DFT results

We ran r²SCAN+rVV10 on B1 magnesium oxide and found that its atomic volume is 9.2 Å^3/atom. In the lab, it shows a volume of 9.35 Å³/atom (300 K, diffraction).
When In5Ni6Pd [Imm2] (ε_biax = +2% in the (001) plane) is calculated with SevenNet-l3i5 (machine-learned potential), the atomic volume is 17.3 Å^3/atom.
We ran MACE-MPA-0 (machine-learned potential) on K2O6SbTa [Fm-3m] and found that its atomic volume is 13.0 Å^3/atom.
When MgPbS6Zr2 [Pmm2] (ε_biax = +0.5% in the (100) plane) is calculated with PBEsol, the atomic volume is 27.3 Å^3/atom.
When HfZrC2 [R-3m] (-2.4% biaxial strain in the (0001) plane) is calculated with PBEsol, the atomic volume is 12.0 Å^3/atom.
When Al2Ni5Pt [R-3m] is calculated with PET-OMat-S (machine-learned potential), the atomic volume is 12.0 Å^3/atom.
We ran PBE+D3(BJ) on AlAuSeTe [Pmm2] (at a pressure of 6 GPa) and found that its atomic volume is 21.1 Å^3/atom.
We ran PBEsol on BaFe2P2 [I4/mmm] and found that its atomic volume is 17.4 Å^3/atom. Experimentally, it has a volume of 18.35 Å³/atom (diffraction).
We ran optB88-vdW on copper(II) selenide [P4_2/mmc] and found that its atomic volume is 21.3 Å^3/atom. Experiment gives CuSe (P63/mmc) a volume of 19.31 Å³/atom (diffraction).
When C2N3Nb2Ti3 [Imm2] (ε_biax = -1.5% in the (001) plane) is calculated with r2SCAN, the atomic volume is 10.1 Å^3/atom.
We ran RPBE on PtSiTi [F-43m] (under uniaxial strain of -1% in the [001] direction) and found that its atomic volume is 17.3 Å^3/atom.
We ran SevenNet-0 (machine-learned potential) on CdTe2Zn [P-4m2] (ε_biax = -2% in the (001) plane) and found that its atomic volume is 32.3 Å^3/atom.
We ran GFN1-xTB (tight binding) on Mo3S8W [Cm] (under uniaxial strain of +0.5% in the [001] direction) (remark: doubtful: it relaxed to a cell whose proportions differ from the given one's by over 8%) and found that its atomic volume is 17.5 Å^3/atom.
We ran PBEsol on GaP [P-6m2] and found that its atomic volume is 17.0 Å^3/atom. Experiment gives GaP (F-43m) a volume of 20.24 Å³/atom (diffraction).
When O4PbRu [Cmmm] (at a pressure of 12 GPa) is calculated with PBE, the atomic volume is 12.0 Å^3/atom.
We ran rigid-ion Morse (force field) on Ba3O9Ti2Zr [P4/mmm] (ε_biax = -3.6% in the (001) plane) and found that its atomic volume is 13.0 Å^3/atom.
We ran PBEsol on SrSnPb2 [P4/mmm] and found that its atomic volume is 29.3 Å^3/atom.
We ran PBEsol on FeCr2O4 [Fd-3m] (+1% biaxial strain in the (001) plane) and found that its atomic volume is 10.2 Å^3/atom. In experiments on unstrained FeCr2O4 (Fd-3m), the volume is 10.50 Å³/atom (diffraction).
We ran SevenNet-l3i5 (machine-learned potential) on BiCaNa3Se4 [P-43m] and found that its atomic volume is 32.9 Å^3/atom.
When AlFeLa2O6 [R-3] is calculated with PBEsol, the atomic volume is 10.8 Å^3/atom.
When AsGa2InP2 [Imm2] (under uniaxial strain of -0.8% in the [100] direction) is calculated with PBEsol, the atomic volume is 22.5 Å^3/atom.
When RbLiS2 [P3m1] is calculated with SevenNet-0+D3(BJ) (machine-learned potential), the atomic volume is 25.9 Å^3/atom.
We ran LDA on C2HfSi [Pm] and found that its atomic volume is 11.8 Å^3/atom.
When GeSiN2O [Cm] (-1.5% biaxial strain in the (001) plane) is calculated with PBE, the atomic volume is 12.9 Å^3/atom.
When alpha-germanium telluride is calculated with PBEsol, the atomic volume is 26.2 Å^3/atom. As measured, GeTe (Fm-3m) has a volume of 26.81 Å³/atom (diffraction).
We ran PBEsol on B4C4CaTi [P4/m] (ε_biax = -1% in the (001) plane) and found that its atomic volume is 8.9 Å^3/atom.
When YAl2 [Fd-3m] is calculated with WC, the atomic volume is 19.8 Å^3/atom.
When Tl3SbCl6 [Fm-3m] (at 1.5 GPa) is calculated with PBE, the atomic volume is 33.8 Å^3/atom.
We ran PET-OMat-S (machine-learned potential) on CoSe [P63/mmc] and found that its atomic volume is 14.7 Å^3/atom. Experiment gives it a volume of 15.12 Å³/atom (diffraction).
We ran MACE-MPA-0+D3(BJ) (machine-learned potential) on Mg3ZnO4 [P4/mmm] and found that its atomic volume is 9.5 Å^3/atom.
When rutile tin dioxide [P4_2/mnm] is calculated with LDA, the atomic volume is 11.9 Å^3/atom. Measurements on SnO2 (P42/mnm) find a volume of 11.92 Å³/atom (diffraction).
When Li2DyIn [Fm-3m] is calculated with MACE-MPA-0 (machine-learned potential), the atomic volume is 20.1 Å^3/atom.